NiAg (No. 166) | PBEsol | magnetic moment 0.2 μB/atom
Mg₂CdZnO₄ (No. 6) | mBJ | electron effective mass 0.40 m_e
GeSe (germanium selenide), 2D sheet, under an in-plane biaxial strain of +3% | HSE06@PBE | ionization potential 5.2 eV
YLuSi₂O₇ (No. 5) | PBE | electron effective mass 0.50 m_e
CuPt-ordered GaAlAs₂ | PBE (remark: without LO-TO splitting) | highest zone-center phonon 349 cm-1
LaFePtSi₂ (No. 119) | MACE-MPA-0 (machine-learned potential) | formation energy -0.9 eV/atom
α-tungsten monoboride, -3% strain applied along the [001] axis | r2SCAN | density of states within about 0.2 eV of the Fermi level 0.282 states/eV per atom | energy relative to the unstrained cell 15.73 meV/atom | uniaxial stress, positive in tension -16.50 GPa
Sn₂SSe (No. 38) | rVV10 | calculated band gap 0.5 eV
AlNb₃ (No. 166) | PBEsol | density of states within about 0.2 eV of the Fermi level 0.828 states/eV per atom | mean Fermi velocity 4.444 10⁵ m/s
Ag₂In₂Si (No. 8) | PET-OMAD-S (machine-learned potential) | lowest optical phonon at the zone centre (negative if imaginary) 58.64 cm⁻¹
Ni₃Fe (No. 139) | PBEsol | volume 11 Å³/atom [measured: Ni3Fe (Pm-3m): volume = 11.14 Å³/atom (diffraction)]
CdZn₅STe₅ (No. 156) | r2SCAN | electron effective mass 0.17 m_e
Sn₂Cd₄Se₃Te₃ (No. 156) | PBEsol | hole mass (harmonic mean over directions) 0.315 m_e
Si₂GeSn (No. 187) | r2SCAN | density of states within about 0.2 eV of the Fermi level 0.112 states/eV per atom
Ti₃CrCN₃ (No. 8), -3% strain applied along the [001] axis | PBEsol | magnetic moment 0.2 μB/atom
GeSi₃ (No. 115), (100)-plane biaxial strain: +1% | PET-MAD-S 1.6 (machine-learned potential) (remark: without LO-TO splitting) | highest zone-center phonon 485 cm-1 [measured: Si0.75Ge0.25 (diamond-type random alloy, Fd-3m): highest zone-centre phonon = 502 cm⁻¹ (film, 300 K, Raman scattering)]